- Cd3SnO (space group Pm-3m): optB88-vdW formation energy from the elements -0.26 eV/atom
- Ti6Ga2C (space group Fm-3m): PET-OMat-S (machine-learned potential) Hill shear modulus 39.14 GPa, polycrystalline Young's modulus (Hill) 106.5 GPa, c11 204.9 GPa, c12 61.02 GPa, c13 114.9 GPa, c33 155.1 GPa
- ordered Cd₀.₂₅Hg₀.₂₅Zn₀.₅S (space group Ama2): r²SCAN average electron effective mass 0.15 m0
- C₁₄H₁₄N₄S₄ (space group P1̄): r2SCAN+rVV10 (remark: doubtful: it includes the strain energy of another functional's geometry) formation energy from the elements 0.02 eV/atom
- Co₂Cu₇Sn₃ (space group P3m1): LDA density of electronic states g(E) within roughly 0.4 eV on either side of the Fermi level 0.566 states/eV per atom, spin polarization near E_F -7.40 %, largest atomic spin magnetic moment 0.238 Bohr magnetons
- C18H10Br2N2O4 (space group P21/c), at 1 GPa: HSE06+D3(BJ) V/N 10.7 Å^3/atom; vs experimental value: C18H10Br2N2O4 (P21/c) at ambient pressure: volume = 11.17 Å³/atom (298 K, diffraction)
- Mn₆In₂N (space group P4/mmm): PET-OMat-S (machine-learned potential) Hill shear modulus 45.15 GPa, polycrystalline Young's modulus (Hill) 102.1 GPa, c11 89.61 GPa, c12 30.92 GPa, c13 23.14 GPa, c33 82.91 GPa
- WSnPtS₆ (space group P3m1): TASK density of electronic states g(E) within roughly 0.2 eV on either side of the Fermi level 0.151 states/eV per atom
- beta-oxygen (O): r2SCAN+D3(BJ)+SOC computed band gap 2.47 eV
- C₄Br₄S₃ (space group P1̄), -1.5% equibiaxial strain in (010): rVV10 (remark: doubtful) hole eff. mass (directional harmonic avg.) 2.995 m0
- BiVH₆ (space group R3̄): PBEsol+SOC computed band gap 0.00 eV
- Nb₅B₆ (space group Cmmm), -2.4% equibiaxial strain in (100): GGA-PBEsol computed band gap 0.00 eV
- MgPd3 (space group Pmmn), at 3 GPa: GGA-PBEsol computed band gap 0.00 eV
- TaOF2 (space group P4/mmm): AM05 density of electronic states g(E) within roughly 0.2 eV on either side of the Fermi level 0.417 states/eV per atom, average Fermi velocity 4.849 10⁵ m/s
- Y₄PSe₂Te (space group P2/m): MACE-MPA-0 (machine-learned potential) (remark: without LO-TO splitting) ω_max(Γ) 286 1/cm
- Y₂Ir₂Co (space group Immm), under 15 GPa: LDA magnetic moment 0.14 μB/atom
- Ge₂Bi₂Te₅ (space group P1), P1 ordered phase, 44% dissimilar pairs: GGA-PBEsol formation energy from the elements -0.12 eV/atom; vs experimental value: Ge2Bi2Te5 (P-3m1): formation enthalpy = -210 kJ/mol (powder, 298 K, EMF of concentration cells)
- C₁₂H₈Br₂AuN₄ (space group P1̄): LDA (remark: doubtful: a missing or small moment may come from starting with too little spin, or none) computed band gap 0.00 eV
- YSc₂Pb₄ (space group Immm): LDA (remark: doubtful: it includes the strain energy of another functional's geometry) formation energy from the elements -0.31 eV/atom
- Ga₂Al₅P₄Bi₃ (space group R3m): optB86b-vdW (remark: doubtful: it includes the strain energy of another functional's geometry) formation energy from the elements -0.18 eV/atom
- IrAlO₄ (space group Pmmn): vdW-DF density of electronic states g(E) within roughly 0.4 eV on either side of the Fermi level 0.341 states/eV per atom
- ordered Ta₀.₅Nb₀.₅N (space group Imm2): GGA-PBEsol (remark: doubtful) relative permittivity ε_r (electronic contribution, averaged over directions) 22.79, long-wavelength index of refraction (isotropic average) 4.773
- Sr₂SnMg₂Se₅ (space group I4mm): MACE-MPA-0 (machine-learned potential) frequency of the lowest Γ-point optical mode (negative values denote imaginary frequencies) -92.99 1/cm
- In₂Al₄As₅Sb (space group P3m1), -0.5% equibiaxial strain in (0001): HSE computed smallest valence-to-conduction band gap at the same k-point 1.157 eV, hole eff. mass (directional harmonic avg.) 0.264 m0, strain energy per atom 0.607 meV atom⁻¹, average in-plane stress (tensile positive) -0.743 GPa
- ScBN₂ (space group Aem2): r2SCAN+rVV10 V/N 9.7 Å^3/atom
- ScNbMnFe (space group P4₂/mmc), +4.5% equibiaxial strain in (001): PET-OMat-S (machine-learned potential) V/N 15.6 Å^3/atom
- Hf₃Pt (space group Pm3̄n): r2SCAN-L density of electronic states g(E) within roughly 0.2 eV on either side of the Fermi level 1.114 states/eV per atom
- NbWCr₂ (space group Fm3̄m): revTPSS density of electronic states g(E) within roughly 0.2 eV on either side of the Fermi level 0.627 states/eV per atom, average Fermi velocity 5.081 10⁵ m/s
- Hf2PdN (space group Cmcm): HSE V/N 15.0 Å^3/atom
- Ba3IrO6 (space group Fm-3m): TPSS magnetic moment 0.30 μB/atom
- LaTiNbO₆ (space group P3̄1c): GGA-PBEsol (remark: doubtful) average electron effective mass 2.68 m0
- C₂H₈CdI₂N₄Se₂ (space group P2₁/c): SevenNet-l3i5+D3(BJ) (machine-learned potential) formation energy from the elements -0.34 eV/atom